We ran r2SCAN meta-GGA on a neutral vacancy on the C sublattice (site 2 of 2) in a sheet of ZnB2C8N8 (supercell size: 19 atoms) (remark: doubtful) and found that its EA is 5.31 eV. We ran GGA-PBEsol on ordered BeHg0.5Zn0.5TeSe (No. 8) and found that its volume is 23.7 Å³ per atom. We ran HSE06 hybrid DFT on the (100) surface of Ti2RuNiGe2 (Pmn21) (3.8 Å film) (remark: doubtful: it includes the strain energy of another functional's geometry) and found that its surface energy γ is 1.98 J/m2. When substitutional Co on the Rh site (site 2 of 3) in Ca2RuRh3Si4 (No. 115) (1 out of 12) is calculated with r2SCAN meta-GGA, the substitution energy E_sub is 1.38 eV. When Pt6Cu5Al (No. 65) is calculated with GGA-PBEsol, the density of states within about 0.4 eV of the Fermi energy is 0.645 states/eV per atom, the VRH shear modulus G is 74.24 GPa, the Young's modulus E in the Hill approximation is 200.6 GPa, the ν_VRH is 0.351, the longitudinal sound velocity vl (polycrystalline) is 4.539 km s⁻¹ and the polycrystalline transverse sound velocity is 2.175 km s⁻¹. We ran r2SCAN meta-GGA on Si substituting for Al (next to 6 Al, 2 Ir and 5 Pd) in IrPd3Al4 (R3) (1 in 16) and found that its substitution energy E_sub is 0.49 eV. When TiFe2Rh (No. 216) is calculated with vdW-DF, the total magnetic moment per atom is 1.17 μ_B/atom. We ran r2SCAN meta-GGA on a (110)-oriented surface of Ti2CrAg (No. 123) (t_film = 6.4 Å) and found that its work function is 4.28 eV. When Sc4ZnN3 (No. 194) is calculated with SOGGA11, the density of states within about 0.4 eV of the Fermi energy is 0.395 states/eV per atom. In experiments on VNi3 (I4/mmm), the volume is 11.31 Å³/atom (diffraction). When VNi3 (P63/mmc) is calculated with MEAM (force field), the volume is 11.9 Å³ per atom. We ran r2SCAN+SOC on a (11-20)-oriented surface of BaSr2Mg2In2 (No. 166) (t_film = 5.2 Å) (remark: doubtful: it includes the strain energy of another functional's geometry) and found that its surface energy γ is 0.54 J/m2. When the (110) surface of CaZnSn (F-43m) (4.7 Å film) is calculated with GGA-PBEsol, the surface energy γ is 0.84 J/m2. When neutral Ni on the Ce site in CeNiZn (No. 189) (27-site supercell, all Δμ = 0 relative to the elemental phases) is calculated with r2SCAN meta-GGA, the formation enthalpy is 2.28 eV. When a neutral vacancy on the N sublattice (6-fold site) in Hf3Zr3TiN8 (No. 166) (supercell size: 60 atoms) is calculated with MS0 (remark: doubtful), the density of states within about 0.4 eV of the Fermi energy is 0.202 states/eV per atom. We ran HISS on CsScS2 (P63/mmc) and found that its calculated bandgap energy is 3.15 eV. When NiSe2O5 (No. 15) is calculated with PBEsol+DMFT, the largest screened d-shell local moment in the paramagnetic phase is 1.878 Bohr magnetons and the largest instantaneous d-electron local moment is 1.913 Bohr magnetons. We ran HSE06 hybrid DFT on substitutional Rh on the Ru site in NaRuF6 (No. 148) (1 out of 4) (remark: doubtful) and found that its calculated max. energy gap near EF is 2.169 eV. When neutral vanadium on the Hf site (site 1 of 3) in VHf3TaS10 (No. 156) (supercell size: 45 atoms) is calculated with r2SCAN+D3(BJ), the density of states within about 0.4 eV of the Fermi energy is 0.337 states/eV per atom, the spin polarization near the Fermi level is 60.12 % and the max. atomic spin moment ms is 1.276 Bohr magnetons. When substitutional Ga on the W site in alpha-WO3 (No. 129) (1 out of 8) is calculated with r2SCAN meta-GGA, the lattice constant a is 5.368 Å, the lattice constant c is 3.871 Å, the average distance from the dopant site to its 6 nearest neighbors is 1.943 Å and the change in average atomic volume is -0.484 %. When Sr substituting for Na in NaBC (P63/mmc) (4.17% Sr) is calculated with r2SCAN meta-GGA, the lattice constant a is 2.815 Å, the lattice constant c is 8.373 Å, the average distance from the dopant site to its 18 nearest neighbors is 2.763 Å and the change in average atomic volume is 1.313 %. We ran GGA-PBEsol on the (001) surface of Pb2RuBiO6 (P21/c) (16.6 Å film) (remark: not the ground state) and found that its total magnetic moment per atom is 0.27 μ_B/atom. When substitutional Br on the Te site in Pd5Ag2Te (No. 107) (1 out of 4) is calculated with GGA-PBEsol, the substitution energy E_sub is 1.83 eV. We ran DFT-LDA on substitutional Sb on the As site in ordered AlP0.5As0.5 (No. 166) (with 12.5% antimony) and found that its density of states within about 0.4 eV of the Fermi energy is 0.333 states/eV per atom. When MgCu4Sn-type MgLaNi4 is calculated with r2SCAN meta-GGA, the density of states within about 0.4 eV of the Fermi energy is 0.817 states/eV per atom. We ran WC on substitutional As on the Te site (site 2 of 2) in ordered CdSe0.2Te0.8 (No. 119) (1 out of 12) (remark: doubtful: it includes the strain energy of another functional's geometry) and found that its substitution energy E_sub is 1.35 eV. When a (110)-oriented surface of Ca3MgIn4 (No. 123) (t_film = 13.1 Å) is calculated with r2SCAN+D3(BJ) (remark: doubtful: the cell's symmetry or starting geometry may have kept it from a lower structure), the work function is 3.37 eV. When HfTiAsP (P-3m1) is calculated with r2SCAN meta-GGA (remark: without LO-TO splitting), the highest phonon wavenumber at q = 0 (without LO–TO splitting) is 391 cm⁻¹. We ran SevenNet-l3i5+D3(BJ) (machine-learned potential) on neutral H at an interstitial site in Mg6TiO8 (No. 225) (30-site supercell, all Δμ = 0 relative to the elemental phases) and found that its formation enthalpy is 1.63 eV. When Mg5In (No. 38) is calculated with r2SCAN meta-GGA, the formation enthalpy is -0.05 eV/atom. When substitutional S on the Se site (next to 1 Cd, 2 Hg and 1 Zn) in Cd2HgZn3Se6 (No. 8) (1 out of 18) is calculated with HSE06 hybrid DFT, the calculated max. energy gap near EF is 1.495 eV and the calculated E_LUMO − E_HOMO is 1.495 eV. When the neutral La self-interstitial in La8As5S3 (No. 166) (supercell size: 32 atoms) is calculated with GGA-PBEsol, the density of states within about 0.4 eV of the Fermi energy is 0.435 states/eV per atom. We ran TM on substitutional Cl on the Se site in LaPd4Se2 (No. 136) (1 out of 8) and found that its density of states within about 0.4 eV of the Fermi energy is 0.407 states/eV per atom.